Computed values

Compound; Symmetry; Case; Functional; Remark; Volume per atom [A^3/atom]; experiment
quartz-type germania; -; under biaxial strain of +1% in the (0001) plane; SevenNet-0 (machine-learned potential); -; 14.5; unstrained GeO2 (P3121): volume = 13.54 Å³/atom (298 K, diffraction)
ReNbS2Se2; P-6m2, no. 187; under biaxial strain of -1.5% in the (0001) plane; r²SCAN+D3(BJ); -; 19.3; -
BaCaHf2O6; Pm; -; DFT (LDA); -; 13.7; -
ZrGeSi2O8; Imm2, no. 44; -; MACE-MPA-0 (machine-learned potential); -; 9.8; -
cubic perovskite cesium cadmium fluoride; -; -1% [110] uniaxial strain; DFT (PBE); -; 18.8; -
NiLaO3; Pm-3m, no. 221; pressure: 2 GPa; PET-OMat-S (machine-learned potential); -; 11.4; NiLaO3 (R-3c) at ambient pressure: volume = 11.30 Å³/atom (diffraction)
Zn5S4Se; R3m, no. 160; pressure: 12 GPa; PET-OMat-S (machine-learned potential); -; 18.2; -
Fe4PrSb2; P4_2/mnm, no. 136; -; DFT (PBE); -; 18.2; -
NiPtGe2; P2_1/c, no. 14; -; CHGNet 0.3.0 (machine-learned potential); doubtful: it relaxed to a cell whose proportions differ from the given one's by over 8%; 15.5; -
alpha-MnTe; P63/mmc; -1% uniaxial strain along [1-100]; DFT (PBE); -; 23.1; unstrained MnTe (P63/mmc): volume = 25.70 Å³/atom (300 K, diffraction)
GeSi3C4; R3m, no. 160; pressure: 10 GPa; DFT (PBEsol); -; 10.3; -
Na2H2OSe; Pm, no. 6; pressure: 8 GPa; DFT (LDA); -; 11.7; -
Cd2STe; P3m1, no. 156; under biaxial strain of +0.75% in the (0001) plane; DFT (PBEsol); -; 29.3; -
LaCa7; P-6m2, no. 187; under biaxial strain of -2% in the (0001) plane; WC; -; 37.7; -
ZnCdMg4As4; Pm, no. 6; -; DFT (PBEsol); -; 20.6; -
Sc2YN3; Immm, no. 71; pressure: 6 GPa; rev-vdW-DF2; -; 12.1; -
Ni3PdSiGe3; Pm, no. 6; +1.2% [100] uniaxial strain; DFT (LDA); -; 13.3; -
B20 cobalt monosilicide; P2_13, no. 198; pressure: 6 GPa; MACE-MPA-0 (machine-learned potential); -; 10.5; -
NbHfCN; P4/mmm, no. 123; under biaxial strain of +0.5% in the (001) plane; DFT (PBEsol); -; 11.3; -
Al6MoTi; P4/mmm, no. 123; -; DFT (PBE); -; 15.4; -
VNb2N3; Immm, no. 71; pressure: 3 GPa; PET-OMat-S (machine-learned potential); -; 10.3; -
TiSnSr2O6; I4/m, no. 87; -; rigid-ion Morse (force field); doubtful; 12.7; -
In3NP2; Pm, no. 6; under biaxial strain of -0.8% in the (001) plane; DFT (r2SCAN); -; 21.6; -
Sn2Te3S; Cm, no. 8; under biaxial strain of -3% in the (010) plane; rev-vdW-DF2; -; 28.7; -
Si3Ge; P-4m2; -; GFN1-xTB (tight binding); -; 22.6; -
NbCoCu; Imma; -; DFT (PBEsol); -; 12.8; -
HfBe5; P6/mmm, no. 191; -; DFT (LDA); -; 9.7; -
SnSi7; Pm, no. 6; under biaxial strain of +1.5% in the (100) plane; DFT (r2SCAN); -; 22.3; -
ZrC (zirconium carbide); R-3m, no. 166; -; DFT (LDA); -; 15.9; ZrC (Fm-3m): volume = 12.98 Å³/atom (298 K, diffraction)
Pd5Pb3; Pbam; -; PET-OMat-S (machine-learned potential); -; 19.5; -
Al2GaInSb4; Pmm2, no. 25; pressure: 2 GPa; PET-OMAD-S (machine-learned potential); -; 29.1; -
CsPbI3; I4/mcm; -; SevenNet-l3i5 (machine-learned potential); -; 50.8; CsPbI3 (Pnma): volume = 44.39 Å³/atom (293 K, diffraction)